DFT results

- orthorhombic Al₂CoCu₂Nb (Pmma): r²SCAN+rVV10 volume 12.9 Å³/atom
- rhombohedral Ru₄V₃Zn (R3̄m): r²SCAN+SOC volume 13.3 Å³/atom
- rhombohedral ordered Ge₁.₅Si₁.₅C₄ (R3m): PBEsol volume 10.4 Å³/atom
- Sc5Pb4 (C2/m): r²SCAN+SOC volume 24.2 Å³/atom
- tetragonal ordered AgAl₀.₅Ga₀.₅Se₂ (I4̄), -1.6% (001) biaxial strain: PBEsol volume 24.0 Å³/atom
- orthorhombic Co₆Fe₅In (Immm): PBEsol volume 11.6 Å³/atom
- trigonal ordered AlP₀.₅As₀.₂₅Sb₀.₂₅ (P3m1): PET-OMat-S (machine-learned potential) volume 23.6 Å³/atom
- rhombohedral LuOSi (R3̄m): vdW-DF2 volume 17.5 Å³/atom
- trigonal Co₂NiSi₅Ti (P3m1): r2SCAN volume 13.2 Å³/atom
- tetragonal Ir₂NbRu (P4/mmm): SCAN volume 14.3 Å³/atom
- rhombohedral Al₃Ga₄NP₆ (R3m): GFN1-xTB (tight binding) volume 20.7 Å³/atom
- orthorhombic Ag₇In (Fmmm): PBEsol volume 17.2 Å³/atom
- hexagonal MgMoN₂ (P6₃/mmc): CHGNet 0.3.0+D3(BJ) (machine-learned potential) volume 9.6 Å³/atom; vs experimental value: volume 9.68 Å³/atom (298 K, diffraction)
- hexagonal CaPd₃Si₂ (P6/mmm): rMS-RPBEl volume 17.1 Å³/atom
- A15 Nb3Sn (Pm-3n): r2SCAN volume 18.6 Å³/atom; vs experimental value: volume 18.42 Å³/atom (diffraction)
- trigonal Ca₃GaZn₂ (P3̄m1), +0.5% (101̄0) biaxial strain: MACE-MPA-0 (machine-learned potential) volume 25.1 Å³/atom